- NaLi2Sn (Fm-3m): r2SCAN theoretical energy band gap 0.0 eV
- LiSi3As3 (Pnma): HSE06 theoretical energy band gap 2.0 eV
- Hg3V2O6 (P-1): r2SCAN theoretical energy band gap 1.6 eV
- Rh2AlGe2 (P3m1): r2SCAN+rVV10 theoretical energy band gap 0.0 eV
- Mg2TiS4 (Cmmm), start: HSE06: GW (G0W0@HSE06) theoretical energy band gap 1.8 eV
- Tl2GeCl6 (Fm-3m), start: HSE06: GW (G0W0@HSE06) theoretical energy band gap 4.2 eV
- Be2(BO3)(OH) (Pbca): GW (G0W0@r2SCAN) theoretical energy band gap 9.4 eV
- MgIn2Cl6 (R3): HSE06 theoretical energy band gap 2.2 eV
- thorium dinitride (ThN2) (Pa-3): HSE06 theoretical energy band gap 2.5 eV
- Be3SiAs2Te2 (Pmma): HSE06 theoretical energy band gap 1.0 eV
- CaSi10C10 (P3m1), non-spin-polarized: HSE06 theoretical energy band gap 1.3 eV
- ordered WTe0.5Se1.5 (P-6m2): HSE06+D3 theoretical energy band gap 1.0 eV
- ThTc2 (P63/mmc), no spin: r2SCAN theoretical energy band gap 0.0 eV [expt.: ThTc2 (C-14, P63/mmc): band gap 0 eV (a metal, no gap)]
- PtSi2 (Pnnm): HSE06 theoretical energy band gap 0.0 eV
- M-niobia: r2SCAN theoretical energy band gap 2.0 eV [expt.: Nb2O5 (amorphous): band gap 3.4 eV]
- BeGeN2 (I-42d): r2SCAN+rVV10 theoretical energy band gap 3.7 eV [expt.: BeGeN2 (Pmc21): band gap 4.9 eV (powder, diffuse reflectance)]